Simulation summary

crystal, space group, case, functional, remark, calculated energy band gap [eV], expt.
hexagonal MgCd2S3, P6_3mc, at 3 GPa, HSE06@PBE, -, 2.70, -
rock-salt calcium monotelluride, Fm-3m, "+2% uniaxial strain along [001], other dimensions held", GW (G₀W₀@PBE), -, 2.82, unstrained CaTe (Fm-3m): optical gap = 4.1 eV
RuCoAl2, Fm-3m, "-2.4% uniaxial strain along [111], other dimensions held", PBE, -, 0.00, -
orthorhombic GeTiO3, Amm2, at 16 GPa, PBE, -, 1.79, -
rhombohedral MgF2 (magnesium difluoride), R-3m, -, PBE+D3(BJ), -, 6.70, MgF2 (P42/mnm): band gap = 12.2 eV
tetragonal Nb2Mo3, I4/mmm, -, PBEsol, -, 0.00, -
rock-salt TiN, Fm-3m, "+2.4% biaxial strain in the (111) plane, other dimensions held", PBE, -, 0.00, "unstrained TiN (rock-salt (B1), Fm-3m): band gap = 0 eV (a metal, no gap)"
HfTaNb2N4, C2/m, +1% uniaxial strain along [100], PBE, -, 0.00, -
orthorhombic Cr2OSI2, Pmm2, at 2 GPa, B3LYP, -, 1.89, -
ZrV3N4, Pm-3m, -, LDA, -, 0.00, -
trigonal Ru3PtRh2, P3m1, -, LDA, -, 0.00, -
monoclinic GeSi2N4, Pm, -, PBE, -, 3.60, -
GaAs (gallium monoarsenide), -, "+2% biaxial strain in the (110) plane, other dimensions held", HSE06@PBE, -, 0.81, "unstrained GaAs (cubic, F-43m): band gap = 1.4 eV (298 K)"
rhombohedral AlScCl6, R3, -, HSE06, -, 5.31, -
cubic ordered LaSb0.25As0.75, Pm-3m, -, HSEsol, "doubtful: the step to a band edge, which was taken from another method's bands, may not hold here", 0.00, -
monoclinic Al3As2Sb, Cm, "+3% biaxial strain in the (001) plane, other dimensions held", r2SCAN, -, 1.50, -
orthorhombic Ta2O5 (tantalum(V) oxide), Pmmn, at 3 GPa, HSE06@PBE, -, 3.97, Ta2O5 (phase not stated) at ambient pressure: band gap = 4.0 eV
ilmenite-type lithium metaarsenate, -, -, r2SCAN+D4, -, 4.63, -
tetragonal Ti3VO8, P-4m2, at 7.5 GPa, PBE, -, 0.00, -
alpha-SnSe, Pnma, -, HSE06@PBE, doubtful, 1.05, "band gap = 0.86 eV (layered orthorhombic, 298 K)"
Ti2Ge, R-3m, -, PBE, -, 0.00, -
marcasite FeTe2, Pnnm, +1% uniaxial strain along [010], PBE, doubtful: the gap is so narrow that the bands may be crossed or inverted, 0.07, "unstrained FeTe2 (marcasite, Pnnm): band gap = 0.92 eV (polycrystal, thermal gap, from data above 600 K)"
orthorhombic ZrNbTi2O8, C222, +1.6% biaxial strain in the (010) plane, PBE, -, 0.00, -
trigonal GeBi4Te7, P-3m1, "+1% biaxial strain in the (0001) plane, other dimensions held", GLLB-SC, -, 0.79, "unstrained GeBi4Te7 (P-3m1): band gap = 0.21 eV (powder, temperature dependence of resistivity in the intrinsic region)"